Calculated properties

In experiments on InP (F-43m), the work function is 4.65 eV ((110) face). At the rSCAN level, the (110) surface plane of rock salt indium monophosphide (No. 225) (9.7 Å film) shows a work function of 4.77 eV.